Calculated properties

We ran HSE06 hybrid DFT on Si1 U3 in #139 and found that its mean atomic volume is 18.6 Å³ per atom. In experiments on Si1 U3 (Pm-3m), the volume is 20.52 Å³/atom (diffraction).
When S3 Te1 Ti2 in #156 (at 2 gigapascals) is calculated with r2SCAN+D3(BJ), the mean atomic volume is 20.0 Å³ per atom.
We ran DFT-LDA on NbRu3 in I4/mmm and found that its mean atomic volume is 14.1 Å³ per atom.
We ran MS-PBEl on Mo1 Nb2 O8 in #35 (at 2.5 gigapascals) and found that its mean atomic volume is 14.1 Å³ per atom.
We ran DFT (PBEsol) on S12 W1 Y6 in #148 (-2.4% (0001) biaxial strain) and found that its mean atomic volume is 21.8 Å³ per atom.
When Al3 Zr5 in #140 (ε_[001] = -2.25%, uniaxial) is calculated with DFT (PBEsol), the mean atomic volume is 19.8 Å³ per atom.
We ran r2SCAN+rVV10 on Hf1 S3 Te1 V1 in #156 and found that its mean atomic volume is 22.6 Å³ per atom.
When Ca1 O5 Ti2 in #2 is calculated with r2SCAN meta-GGA, the mean atomic volume is 12.4 Å³ per atom.
When CdHg3S4 in Amm2 is calculated with HSE06 hybrid DFT, the mean atomic volume is 26.0 Å³ per atom.
We ran r2SCAN meta-GGA on Cs1 La1 Na1 O6 Ru1 in #216 and found that its mean atomic volume is 15.6 Å³ per atom.
When Sc2 Te3 in #70 (+0.5% (100) biaxial strain) is calculated with HSE06 hybrid DFT, the mean atomic volume is 30.3 Å³ per atom. In experiments on unstrained Sc2 Te3 (Fddd), the volume is 29.41 Å³/atom (298 K, diffraction).
When β-Nb2C in #162 (at 9 gigapascals) is calculated with DFT (PBEsol), the mean atomic volume is 13.3 Å³ per atom.